With HSE06, we obtain for AuPt₅ (space group P4/mmm, no. 123) (+1.2% biaxial strain in the (001) plane) a calculated energy band gap of 0.00 eV.
With WC, we obtain for BaMg₃Te₄ (space group Pm3̄m, no. 221) an atomic volume of 31.6 A^3/atom.
Calculations on BrF₂K₃ (space group Immm, no. 71) (+3% uniaxial strain along [100]) with SevenNet-0 (machine-learned potential) yield an atomic volume of 27.0 A^3/atom.
With PET-OMat-S (machine-learned potential), we obtain for CuGeTi (space group I4/mmm, no. 139) an enthalpy of formation of -0.42 eV per atom.
Calculations on K2AgCuTe2 (space group P-6m2) with r2SCAN (remark: without LO-TO splitting) yield a highest phonon wavenumber at q = 0 (without LO–TO splitting) of 170 1/cm.
Calculations on EuFeGe₃ (space group I4mm, no. 107) with SevenNet-l3i5 (machine-learned potential) yield an enthalpy of formation of -0.44 eV per atom.
Calculations on B19 PdTi (+3.38% shear strain between [001] and [100]) with SevenNet-l3i5 (machine-learned potential) yield a softest optical mode frequency at q = 0 (negative if unstable) of 68.16 1/cm.
With PET-OMat-S (machine-learned potential), we obtain for ordered Ba₀.₇₅Ca₀.₂₅Se (space group P4/mmm, no. 123) a B0 of 37 GPa.
With rVV10, we obtain for AlBr₂I (space group P1̄, no. 2) (at 2 GPa) (remark: without LO-TO splitting) a highest phonon wavenumber at q = 0 (without LO–TO splitting) of 438 1/cm.
With HSE06, we obtain for Ni₂PdPtSi₂ (space group P4mm, no. 99) a C33 of 391.1 GPa, a C44 of 92.59 GPa, a Poisson's ratio from the Hill-averaged bulk and shear moduli of 0.334, a longitudinal sound speed in the polycrystalline material of 5.591 km/s, a polycrystalline transverse sound velocity of 2.795 km/s and an elastic Debye temperature θD of 402.4 K.
With rVV10, we obtain for GeNi₂O₆ (space group C2/m, no. 12) a B0 of 79 GPa.
With r2SCAN, we obtain for ordered Zn₀.₇₅Cd₀.₂₅Sb₂ (space group P1, no. 1) (remark: doubtful) an average electron effective mass of 0.34 mₑ.
Calculations on Hf₃NZn (space group Pm3̄m, no. 221) with r2SCAN yield a N(E) within ~0.2 eV of EF of 0.476 states/eV per atom, a polarization-averaged intraband plasma energy of 3.980 eV and a directionally averaged resistivity–mean free path product of 14.95 10⁻¹⁶ Ω m².
Calculations on O₄ScTa (space group C2/c, no. 15) with PBEsol (remark: without LO-TO splitting) yield a highest phonon wavenumber at q = 0 (without LO–TO splitting) of 804 1/cm.
Calculations on AgGa₂NaTe₄ (space group I4̄, no. 82) (-0.75% biaxial strain in the (001) plane) with PBEsol (remark: without LO-TO splitting) yield a highest phonon wavenumber at q = 0 (without LO–TO splitting) of 204 1/cm.
Calculations on MgPSe (space group Pmn2₁, no. 31) with r2SCAN yield an enthalpy of formation of -0.53 eV per atom.
With r2SCAN, we obtain for C₂La₄SiSnY₂ (space group I4/mmm, no. 139) an atomic volume of 26.2 A^3/atom.
Calculations on Ga2AlN3 (space group P3m1) with QSGW yield a calculated energy band gap of 4.53 eV. In experiments on Ga2AlN3 (alloy, P63mc), the band gap is 4.09 eV (film, photoluminescence peak).
With HSE06, we obtain for In7Sn2 (space group P-31m) (+1.6% biaxial strain in the (11-20) plane, other dimensions held) a strain-induced change in total energy of 3.735 meV/atom and a mean biaxial stress (tension positive) of 1.415 GPa.
With r2SCAN, we obtain for Hf2ZrCrN2 (space group Amm2) a N(E) within ~0.4 eV of EF of 0.490 states/eV per atom, a spin polarization near EF of 15.97 %, a maximum zone-centre vibrational frequency of the computational cell of 561.0 1/cm and a maximum local spin moment of 2.202 Bohr magnetons.
With LDA, we obtain for Fe3Al (space group Fm-3m) (remark: doubtful) an atomic volume of 10.6 A^3/atom.
With PBEsol, we obtain for ordered Cs₀.₅Rb₀.₅F (space group P4/mmm, no. 123) an enthalpy of formation of -2.58 eV per atom.
With PBEsol, we obtain for AlCuMg (space group I4mm, no. 107) (on the lattice of MgZnAl) a 300 K lattice-scattering resistivity in the basal plane of 10.20 μΩ·cm, a 300 K lattice-scattering resistivity along c of 10.67 μΩ·cm, an electron-phonon coupling strength λ of 0.556 and an electronic mean free path ℓ at 300 K of 8.799 nm.
With PBEsol, we obtain for Ba₄Cl₃I₂Sb (space group Cm, no. 8) an average electron effective mass of 0.46 mₑ.
Calculations on AgIn₂LaMg₃ (space group P4̄m2, no. 115) with r2SCAN+SOC yield an enthalpy of formation of -0.29 eV per atom.
Calculations on C6N4 (space group P21/c) (at 0.5 GPa) with r2SCAN+D3(BJ) yield an atomic volume of 14.4 A^3/atom.
Calculations on GaIn2BP4 (space group Pm) with PBEsol yield a softest optical mode frequency at q = 0 (negative if unstable) of 56.89 1/cm.
With rVV10, we obtain for HfSe₄V (space group P2/m, no. 10) a N(E) within ~0.2 eV of EF of 0.492 states/eV per atom, a spin polarization near EF of 74.46 %, a G_Hill of 22.55 GPa, an E_VRH of 56.72 GPa, a maximum local spin moment of 1.286 Bohr magnetons and a Poisson's ratio from the Hill-averaged bulk and shear moduli of 0.258.
Calculations on CsSnF2Br (space group Cm) (+1.5% uniaxial strain along [010]) with PBEsol+D3(BJ) yield an atomic volume of 27.4 A^3/atom.
Calculations on RuTaTiW (space group F4̄3m, no. 216) with PET-OMAD-S (machine-learned potential) yield an atomic volume of 15.3 A^3/atom.
With PBE0, we obtain for GeLi₂SSe₃Sn (space group Cm, no. 8) (-0.8% biaxial strain in the (100) plane) a calculated energy band gap of 2.91 eV.
Calculations on GaGeMn₂ (space group I4mm, no. 107) with r2SCAN yield an a of 2.877 Å, a lattice parameter c of 15.27 Å, a density of 6.628 g/cc and a mean NN distance of 2.566 Å.